Calculated properties

formula, space group, system, expt., theory, remark, top optical phonon [cm⁻¹]
B2 NiMn, Pm-3m, on the lattice of NiZn, -, PBE, without LO-TO splitting, 256
CaZrO3, P3m1, "(0001) in-plane biaxial strain of +2%, no out-of-plane cell relaxation", -, rigid-ion Morse (force field), without LO-TO splitting, 680
Li2HgSn, F-43m, -, -, PET-OMAD-S (machine-learned potential), without LO-TO splitting, 279
SiC7, P-43m, (001) plane strained biaxially by +1.6%, -, MEAM (force field), without LO-TO splitting, 1097
Bi2Te2S, R3m, -, -, MACE-MPA-0+D3(BJ) (machine-learned potential), without LO-TO splitting, 215
rock-salt SnSe, Fm-3m, -, -, PBEsol, doubtful; without LO-TO splitting, 38
Ge3Si, R3m, -1.5% biaxial strain in the (0001) plane, -, Tersoff (force field), without LO-TO splitting, 443
NaI, Fm-3m, -, "NaI (Fm-3m): highest zone-centre phonon = 115 cm⁻¹ (film, far-infrared transmission)", PBE+D3, without LO-TO splitting, 114